DFT results

Na2ScSbSeS3 in Pm, No. 6 by DFT-PBEsol → crystal density 3.698 g/cm³, mean nearest-neighbor separation 2.690 angstrom, a-axis lattice constant 6.786 angstrom, unit-cell parameter b 3.864 angstrom, cell length c 7.011 angstrom, angle between the a and c axes of the conventional cell 108.7 °
AlSiCN in P3m1, No. 156, substitutional bismuth on the silicon site, 1-in-18 replacement by MACE-MPA-0+D3(BJ) (machine-learned potential) → ΔE_sub 5.9 eV
zircon-type YCrO4 by BLYP → electronic density of states near the Fermi level (within about 0.4 eV) 0.405 states/eV per atom, spin polarization near E_F 95.28 %, highest spin magnetic moment among all atomic sites 0.900 μ_B
HfNbCSn, (10-10) slab, ca. 8 Å thick, outermost tin exchanged for lead by DFT-PBEsol → electronic density of states near the Fermi level (within about 0.2 eV) 0.729 states/eV per atom
Mg8La(110) in I4/mmm, No. 139, film thickness 13.6 Å by DFT-r2SCAN → specific surface energy 0.8 J/m^2
Ta10Ga6N in P-31m, No. 162, substitutional cadmium on the gallium site, 1-in-12 replacement by TM (remark: doubtful: the average over energy may be far from the value at the Fermi level itself, and can even change the other way) → electronic density of states near the Fermi level (within about 0.4 eV) 0.436 states/eV per atom
V6PdAl in Pm-3, No. 200, neutral vacant vanadium site, vs. pure elements, 32 atoms/cell by MS-PBEl (remark: doubtful: it includes the strain energy of another functional's geometry) → energy of formation 2.4 eV
MgZrGa2 in P4/mmm, No. 123, neutral magnesium antisite on the gallium site, 32 atoms per supercell by r2SCAN+SOC → electronic density of states near the Fermi level (within about 0.4 eV) 0.292 states/eV per atom
Al2InSb3 in Cmc2_1, No. 36 by DFT-PBEsol → calculated electronic band gap 0.7 eV
In5P2As2Sb(010) in Cm, No. 8, film thickness 4.3 Å by DFT-HSE06 → calculated electronic band gap 2.2 eV
Y2OsNiSi3Ge in Pm by HSEsol → calculated electronic band gap 0.0 eV
CaCu2GeSe4 in I-42m, (100) surface, 9.1 Å film by DFT-PBEsol → calculated smallest direct gap 0.868 eV
TaNb11, (001) slab, ca. 15 Å thick, outermost niobium exchanged for tungsten by DFT-PBEsol → work function Φ 4.1 eV
In2AlTe4 in I-42m, Zn substituting for In, 1 in 8 by AM05 (remark: doubtful: it includes the strain energy of another functional's geometry) → ΔE_sub -0.6 eV
Cs2KAu3C6 in C2/m, No. 12 by revPBE0 (remark: doubtful: it includes the strain energy of another functional's geometry) → enthalpy of mixing ΔH_mix from the P4/mmm end members CsAuC2 and KAuC2 8.658 meV per atom
Ta2Co(100) in I4/mcm, No. 140, film thickness 6.1 Å by DFT-HSE06 (remark: doubtful: it includes the strain energy of another functional's geometry) → specific surface energy 3.2 J/m^2
Zn5SSe2Te2 in Cm, No. 8, neutral vacant zinc site (next to 1 S and 3 Se), vs. pure elements, 30 atoms/cell by DFT-r2SCAN → energy of formation 3.3 eV
D019 MoCo3 in P63/mmc, Al substituting for Mo, 25% Al by DFT (LDA) → electronic density of states near the Fermi level (within about 0.4 eV) 1.209 states/eV per atom, total magnetic moment per cell 0.000 μ_B, highest spin magnetic moment among all atomic sites 0.000 μ_B
Hf2TiCrN4 in I-4m2, No. 119, substitutional tungsten on the chromium site, 1-in-4 replacement by N12 (remark: doubtful: it includes the strain energy of another functional's geometry) → ΔE_sub 0.7 eV
GdPd2Si in Pnma, (100) surface, 11.0 Å film by SevenNet-0 (machine-learned potential) → specific surface energy 1.2 J/m^2
KC2N5H4O6 in P1, sheet, 2 layers by r2SCAN+rVV10 → cleavage energy 0.6 J/m^2
GaS in R-3m, No. 166, substitutional germanium on the gallium site, 1-in-14 replacement by r2SCAN+rVV10 → calculated largest energy gap near the Fermi level 1.106 eV, calculated HOMO-LUMO gap 0.201 eV [experimental value: GaS (3-layer polytype, R-3m): band gap 2.55 eV (film, room-temperature photoluminescence)]
delafossite CuGaO2 in R-3m, No. 166, substitutional molybdenum on the copper site, 14.3% Mo-doped by DFT-r2SCAN → a-axis lattice constant 2.969 angstrom, cell length c 17.45 angstrom, average distance from the dopant site to its 2 nearest neighbors 2.068 angstrom, per-atom volume change ΔV/V_0 1.982 %
YAgAl4Ge2 in R-3m, (11-20) surface, 6.3 Å film by DFT-HSE06 → valence band maximum below the vacuum level 4.2 eV